Computed values

Task: estimate the DFT (r2SCAN) result for Cd₃HgS₂Se₂ (No. 160).
Answer: volume 27.2 Å³/atom

Q: What does DFT (r2SCAN) give for As₂O₁₂PY₃ (No. 21)?
A: The volume is 22.1 Å³/atom.

Q: What does hybrid DFT (HSE06) give for GeHfO₄ (No. 141)?
A: The volume is 11.5 Å³/atom.
In experiments on GeHfO4 (I41/a), the volume is 10.34 Å³/atom (diffraction).

Task: estimate the SevenNet-0 (machine-learned potential) result for CaPtSi (calcium platinum silicide) (No. 198).
Answer: volume 21.7 Å³/atom

Task: estimate the DFT (r2SCAN) result for Mo2Ta3NbAl2C6 (Pm).
Answer: volume 11.6 Å³/atom

Task: estimate the DFT (r2SCAN) result for ScTiNi₆ intermetallic (No. 123).
Answer: volume 11.9 Å³/atom

Task: estimate the BEEF-vdW result for HfZrTa₂Si₂ (hafnium zirconium tantalum silicide) (No. 107).
Answer: volume 18.1 Å³/atom

Task: estimate the MACE-MPA-0 (machine-learned potential) result for AlAs₂In₃P₂ (No. 35).
Answer: volume 26.4 Å³/atom